Simulation summary

crystal & space group & system & functional & m.p. [K] & measured \\
\hline
rock-salt sodium iodide & - & at 1 GPa & r2SCAN meta-GGA & 1137 & NaI (NaCl type, Fm-3m) at ambient pressure: melting point 933 K \\
rock-salt calcium oxide & - & at 3 GPa & r2SCAN meta-GGA & 3387 & CaO (Fm-3m) at ambient pressure: melting point 3222 K (quasi-containerless laser heating) \\
rock-salt barium sulfide & Fm$\bar{3}$m, #225 & - & r2SCAN meta-GGA & 2336 & melting point 2205 °C \\
rock-salt lead selenide & Fm$\bar{3}$m, #225 & - & r2SCAN meta-GGA & 1319 & melting point 1355 K \\
rock-salt barium selenide & Fm$\bar{3}$m, #225 & at 2 GPa & DFT (PBEsol) & 2378 & BaSe (Fm-3m) at ambient pressure: melting point 2053 K \\
rutile magnesium fluoride & - & at 2.5 GPa & r2SCAN meta-GGA & 1673 & MgF2 (P42/mnm) at ambient pressure: melting point 1266 °C \\
cobalt monoboride (CoB) & Pnma, #62 & at 10 GPa & r2SCAN meta-GGA & 2116 & CoB (Pnma) at ambient pressure: melting point 1733 K \\
rock-salt calcium sulfide & Fm$\bar{3}$m, #225 & - & r2SCAN meta-GGA & 2672 & melting point 2525 °C (cubic) \\
rock-salt KBr & Fm-3m & - & r2SCAN meta-GGA & 910.1 & melting point 732 °C (B1) \\
chalcopyrite zinc silicon arsenide & I$\bar{4}$2d, #122 & - & DFT (PBEsol) & 1066 & melting point 1311 K (chalcopyrite) \\
chalcopyrite silver gallium telluride & - & - & DFT (PBEsol) & 788.5 & melting point 990 K \\
alpha-CsCl & Pm-3m & - & r2SCAN meta-GGA & 734.3 & melting point 915 K \\
Mg2Pb & Fm-3m & at 2 GPa & r2SCAN meta-GGA & 822.4 & Mg2Pb (cubic, Fm-3m) at ambient pressure: melting point 550 °C \\
lithium cadmium tin selenide (Li$_2$CdSnSe$_4$) & I$\bar{4}$2m, #121 & - & DFT (PBEsol) & 742.8 & - \\
rock-salt sodium chloride & - & at 1 GPa & r2SCAN meta-GGA & 1263 & NaCl (NaCl type, Fm-3m) at ambient pressure: melting point 1074 K \\
indium(I) iodide (InI) & Cmcm, #63 & - & r2SCAN meta-GGA & 465.6 & melting point 638 K \\
rock-salt strontium oxide & - & - & r2SCAN meta-GGA & 2623 & melting point 2532 °C, or 2805 K (cubic) \\
B20 cobalt monosilicide & P2$_1$3, #198 & - & r2SCAN meta-GGA & 1900 & melting point 1690 K \\
B20 PtAl & P213 & - & r2SCAN meta-GGA & 1666 & melting point 1554 °C \\
rock-salt tin telluride & - & at 3 GPa & r2SCAN meta-GGA & 1127 & SnTe (rock salt, Fm-3m) at ambient pressure: melting point 807 °C \\
B1 lead sulfide & - & at 1.5 GPa & r2SCAN meta-GGA & 1521 & PbS (NaCl type, Fm-3m) at ambient pressure: melting point 1114 °C \\
rock-salt sodium fluoride & Fm$\bar{3}$m, #225 & at 9 GPa & r2SCAN meta-GGA & 1932 & NaF (NaCl type, Fm-3m) at ambient pressure: melting point 1261 K \\
α-tin & Fd$\bar{3}$m, #227 & - & r2SCAN meta-GGA & 765.6 & Sn (I41/amd): melting point 505 K (CRC Handbook value) \\
thallium bismuth sulfide (TlBiS$_2$) & R$\bar{3}$m, #166 & - & r2SCAN meta-GGA & 995.8 & melting point 740 °C \\
thallium arsenic selenide (Tl$_3$AsSe$_3$) & R3m, #160 & - & r2SCAN meta-GGA & 593.1 & melting point 583 K (hexagonal, single crystal) \\
chalcopyrite cadmium tin phosphide & I$\bar{4}$2d, #122 & - & r2SCAN meta-GGA & 965.7 & melting point 838 K (incongruent (peritectic)) \\
B1 potassium chloride & - & - & r2SCAN meta-GGA & 963.9 & melting point 770 °C (rock-salt) \\
rock-salt LiCl & Fm-3m & - & r2SCAN meta-GGA & 835.7 & melting point 883 K (α) \\
antifluorite lithium oxide & - & at 8 GPa & r2SCAN meta-GGA & 1851 & Li2O (Fm-3m) at ambient pressure: melting point 1711 K (handbook value) \\